| compound | space group | case | functional | result | experiment |
|---|---|---|---|---|---|
| InN6Sc5 | C2/m, no. 12 | - | DFT-PBEsol | lattice constant a 10.52 angstrom; unit-cell parameter b 3.187 angstrom; unit cell dimension c 9.003 angstrom; crystallographic density D_x 5.156 g/cc; average distance from each atom to its closest neighbor 2.214 angstrom; conventional unit-cell parameter β 115.3 degrees | - |
| GaInO5Zn2 | P63/mmc, no. 194 | +3% isotropic strain within the (0001) plane | DFT-PBEsol | lattice constant a 3.405 angstrom; unit cell dimension c 21.79 angstrom; crystallographic density D_x 6.000 g/cc; average distance from each atom to its closest neighbor 1.979 angstrom; smallest first-neighbour distance of zinc 1.956 angstrom; first-shell Zn bond distance (max.) 2.035 angstrom | unstrained GaInO5Zn2 (P63/mmc): a = 3.291, c = 22.485 Å (single crystal, single-crystal XRD) |
| Mo2Se3Te5W2 | Pm, no. 6 | +1.5% isotropic strain within the (001) plane | r2SCAN+D3(BJ) | lattice constant a 6.233 angstrom; unit-cell parameter b 3.471 angstrom; unit cell dimension c 13.54 angstrom; crystallographic density D_x 8.134 g/cc; average distance from each atom to its closest neighbor 2.655 angstrom; smallest first-neighbour distance of molybdenum 2.533 angstrom | - |
| HfMo2N4Zr | Pmm2, no. 25 | -1% isotropic strain within the (001) plane | DFT-r2SCAN | lattice constant a 2.967 angstrom; unit-cell parameter b 5.510 angstrom; unit cell dimension c 5.239 angstrom; crystallographic density D_x 10.04 g/cc; average distance from each atom to its closest neighbor 2.199 angstrom; smallest first-neighbour distance of nitrogen 2.192 angstrom | - |
| H2KO3PS | Cm, no. 8 | +2% isotropic strain within the (100) plane | DFT-PBEsol | lattice constant a 6.376 angstrom; unit-cell parameter b 6.380 angstrom; unit cell dimension c 6.025 angstrom; crystallographic density D_x 2.187 g/cc; average distance from each atom to its closest neighbor 1.506 angstrom; smallest first-neighbour distance of potassium 2.842 angstrom | H2KO3PS (Cm): a = 6.549, b = 6.317, c = 5.894 Å (293 K, X-ray diffraction, on the paper's own axes) |
| AlGaIn4N6 | Cm, no. 8 | -2% [001] uniaxial strain | DFT-PBEsol | lattice constant a 12.55 angstrom; unit-cell parameter b 3.414 angstrom; unit cell dimension c 7.973 angstrom; crystallographic density D_x 6.426 g/cc; average distance from each atom to its closest neighbor 2.027 angstrom; smallest first-neighbour distance of nitrogen 1.909 angstrom | - |
| Heusler LiAg2Sn | Fm-3m | - | DFT-PBE | lattice constant a 6.684 angstrom; crystallographic density D_x 7.593 g/cc; average distance from each atom to its closest neighbor 2.894 angstrom | a = 6.592 Å (293 K, diffraction) |
| SnPbGe2 | Pmm2 | -0.8% uniaxial strain along [001] | DFT-PBE | lattice constant a 4.364 angstrom; unit-cell parameter b 4.496 angstrom; unit cell dimension c 6.411 angstrom; crystallographic density D_x 6.220 g/cc; average distance from each atom to its closest neighbor 2.657 angstrom; smallest first-neighbour distance of tin 2.708 angstrom | - |
| Ni4PdPt3Si8 | Pm, no. 6 | external pressure of 10 GPa | DFT-PBEsol | lattice constant a 7.751 angstrom; unit-cell parameter b 3.406 angstrom; unit cell dimension c 7.753 angstrom; crystallographic density D_x 9.369 g/cc; average distance from each atom to its closest neighbor 2.301 angstrom; smallest first-neighbour distance of silicon 2.230 angstrom | - |
| ZrGa2-type Al2Ti | - | -2% [010] uniaxial strain | DFT-PBE | lattice constant a 3.948 angstrom; unit-cell parameter b 11.90 angstrom; unit cell dimension c 4.029 angstrom; crystallographic density D_x 3.571 g/cc; average distance from each atom to its closest neighbor 2.715 angstrom; smallest first-neighbour distance of aluminum 2.701 angstrom | Al2Ti (Cmmm): a = 3.959, b = 12.094 Å (diffraction, on the paper's own axes); unstrained Al2Ti (I41/amd): density 3.512 g/cm³ (X-ray density) |
| Al4Cd | R-3m, no. 166 | - | DFT-PBEsol | lattice constant a 2.879 angstrom; unit cell dimension c 36.32 angstrom; crystallographic density D_x 4.210 g/cc; average distance from each atom to its closest neighbor 2.843 angstrom; smallest first-neighbour distance of aluminum 2.820 angstrom; first-shell Al bond distance (max.) 3.088 angstrom | - |
| NbPtS4 | P2/m | at 0.5 GPa | PBE+D3(BJ) | lattice constant a 5.380 angstrom; unit-cell parameter b 3.488 angstrom; unit cell dimension c 5.932 angstrom; crystallographic density D_x 6.210 g/cc; average distance from each atom to its closest neighbor 2.421 angstrom; smallest first-neighbour distance of niobium 2.438 angstrom | - |
| ScCu3In2O6 | C2/m | +1% uniaxial strain along [010] | DFT-PBEsol | lattice constant a 11.61 angstrom; unit-cell parameter b 3.307 angstrom; unit cell dimension c 9.471 angstrom; crystallographic density D_x 5.787 g/cc; average distance from each atom to its closest neighbor 1.906 angstrom; smallest first-neighbour distance of oxygen 1.817 angstrom | - |
| AsGaIn2Sb2 | Imm2, no. 44 | - | DFT-PBEsol | lattice constant a 4.398 angstrom; unit-cell parameter b 13.26 angstrom; unit cell dimension c 6.230 angstrom; crystallographic density D_x 5.645 g/cc; average distance from each atom to its closest neighbor 2.610 angstrom | - |
| CdZn2P2 | P-42m | at 10 GPa | DFT-PBEsol | lattice constant a 5.545 angstrom; unit cell dimension c 5.693 angstrom; crystallographic density D_x 5.789 g/cc; average distance from each atom to its closest neighbor 2.391 angstrom; smallest first-neighbour distance of cadmium 2.524 angstrom; first-shell Cd bond distance (max.) 2.846 angstrom | - |
| Ga3O6Sc | Cm, no. 8 | +1% isotropic strain within the (001) plane | DFT-PBEsol | lattice constant a 12.66 angstrom; unit-cell parameter b 3.140 angstrom; unit cell dimension c 5.852 angstrom; crystallographic density D_x 5.135 g/cc; average distance from each atom to its closest neighbor 1.883 angstrom; smallest first-neighbour distance of oxygen 1.835 angstrom | - |
| TiO2 (titanium(IV) oxide) | P42/nmc, no. 137 | external pressure of 16 GPa | DFT-PBEsol | lattice constant a 3.312 angstrom; unit cell dimension c 4.885 angstrom; crystallographic density D_x 4.950 g/cc; average distance from each atom to its closest neighbor 1.881 angstrom; smallest first-neighbour distance of titanium 1.881 angstrom; first-shell Ti bond distance (max.) 1.881 angstrom | TiO2 (rutile, P42/mnm) at ambient pressure: density 4.24 g/cm³ (specific gravity of mineral) |
| W4S5Te3 | Pm | at 3 GPa | PBE+D3(BJ) | lattice constant a 5.601 angstrom; unit-cell parameter b 3.244 angstrom; unit cell dimension c 12.52 angstrom; crystallographic density D_x 9.333 g/cc; average distance from each atom to its closest neighbor 2.479 angstrom; smallest first-neighbour distance of tungsten 2.385 angstrom | - |
| hcp elemental ruthenium | - | external pressure of 8 GPa | DFT-PBEsol | lattice constant a 2.672 angstrom; unit cell dimension c 4.215 angstrom; crystallographic density D_x 12.88 g/cc; average distance from each atom to its closest neighbor 2.611 angstrom; smallest first-neighbour distance of ruthenium 2.611 angstrom; first-shell Ru bond distance (max.) 2.672 angstrom | Ru (hexagonal, P63/mmc) at ambient pressure: a = 2.706, c = 4.281 Å, density 12.41 g/cm³ (293 K) |
| HfO6Pb2Ti | I4/m, no. 87 | - | DFT-PBE | lattice constant a 5.710 angstrom; unit cell dimension c 8.159 angstrom; crystallographic density D_x 9.199 g/cc; average distance from each atom to its closest neighbor 2.137 angstrom; smallest first-neighbour distance of lead 2.680 angstrom; first-shell Pb bond distance (max.) 3.075 angstrom | - |
| HfPtSe4 | C2/m, no. 12 | -1% isotropic strain within the (100) plane | r2SCAN+D3(BJ) | lattice constant a 13.54 angstrom; unit-cell parameter b 3.683 angstrom; unit cell dimension c 6.139 angstrom; crystallographic density D_x 8.161 g/cc; average distance from each atom to its closest neighbor 2.560 angstrom; smallest first-neighbour distance of selenium 2.535 angstrom | - |
| GeSi3C3Sn | R3m | - | rev-vdW-DF2 | lattice constant a 3.094 angstrom; unit cell dimension c 41.08 angstrom; crystallographic density D_x 4.560 g/cc; average distance from each atom to its closest neighbor 2.011 angstrom | - |
| W2Mo2S5Se3 | - | sheet, +2.4% uniaxial strain in its plane, at right angles to a shortest lattice vector | DFT-r2SCAN | lattice constant a 3.217 angstrom; unit-cell parameter b 11.46 angstrom; average distance from each atom to its closest neighbor 2.441 angstrom; vertical height h between the lowest and highest atoms 3.285 angstrom; smallest first-neighbour distance of selenium 2.522 angstrom; first-shell Se bond distance (max.) 2.556 angstrom | - |
| Bi3Sb5 | R3m, no. 160 | -1.5% isotropic strain within the (0001) plane | DFT-PBEsol | lattice constant a 8.684 angstrom; unit cell dimension c 11.53 angstrom; crystallographic density D_x 8.174 g/cc; average distance from each atom to its closest neighbor 2.945 angstrom; smallest first-neighbour distance of antimony 2.912 angstrom; first-shell Sb bond distance (max.) 3.427 angstrom | - |
| ordered AlP0.5Sb0.5 | R3m, no. 160 | -0.8% isotropic strain within the (0001) plane | DFT-PBEsol | lattice constant a 4.074 angstrom; unit cell dimension c 20.33 angstrom; crystallographic density D_x 3.525 g/cc; average distance from each atom to its closest neighbor 2.443 angstrom; smallest first-neighbour distance of phosphorus 2.371 angstrom; first-shell P bond distance (max.) 2.450 angstrom | - |
| ferroelectric lithium metatantalate | R3c, no. 161 | +2.4% isotropic strain within the (0001) plane | DFT-PBEsol | lattice constant a 5.263 angstrom; unit cell dimension c 13.59 angstrom; crystallographic density D_x 7.212 g/cc; average distance from each atom to its closest neighbor 1.962 angstrom; smallest first-neighbour distance of lithium 2.120 angstrom; first-shell Li bond distance (max.) 2.304 angstrom | unstrained LiTaO3 (3m, R3c): density 7.45 g/cm³ (single crystal); unstrained LiTaO3 (R3c): a = 5.159, c = 13.745 Å (powder XRD) |
| ordered Sn0.25Si0.75O2 | C2, no. 5 | -1.2% isotropic strain within the (001) plane | DFT-PBEsol | lattice constant a 7.132 angstrom; unit-cell parameter b 7.095 angstrom; unit cell dimension c 7.238 angstrom; crystallographic density D_x 3.001 g/cc; average distance from each atom to its closest neighbor 1.652 angstrom; smallest first-neighbour distance of tin 1.940 angstrom | - |
| Ca2WVO6 | P21/c | - | PBE+U | lattice constant a 5.488 angstrom; unit-cell parameter b 5.688 angstrom; unit cell dimension c 9.560 angstrom; conventional unit-cell parameter β 124.7 degrees | - |
| ZrTi5N6 | C2/m | -2% biaxial strain in the (001) plane | DFT-PBE | lattice constant a 15.52 angstrom; unit-cell parameter b 2.990 angstrom; unit cell dimension c 5.342 angstrom; crystallographic density D_x 5.884 g/cc; average distance from each atom to its closest neighbor 2.100 angstrom; smallest first-neighbour distance of nitrogen 2.075 angstrom | - |
| Ir5Sn7 | I4mm, no. 107 | - | DFT-PBE | lattice constant a 8.664 angstrom; unit cell dimension c 6.555 angstrom; crystallographic density D_x 12.10 g/cc; average distance from each atom to its closest neighbor 2.674 angstrom | - |
| EuO2Sr | P2/m, no. 10 | +3.6% [001] uniaxial strain | DFT-PBE | lattice constant a 6.253 angstrom; unit-cell parameter b 3.594 angstrom; unit cell dimension c 9.201 angstrom; crystallographic density D_x 6.543 g/cc; average distance from each atom to its closest neighbor 2.562 angstrom; smallest first-neighbour distance of oxygen 2.546 angstrom | - |
| O5Sr2Zn3 | Immm, no. 71 | external pressure of 4 GPa | DFT-PBE | lattice constant a 3.335 angstrom; unit-cell parameter b 4.215 angstrom; unit cell dimension c 18.39 angstrom; crystallographic density D_x 5.800 g/cc; average distance from each atom to its closest neighbor 2.118 angstrom; ⟨d_NN⟩ (Sr site, 8-fold coordination) 2.656 angstrom | - |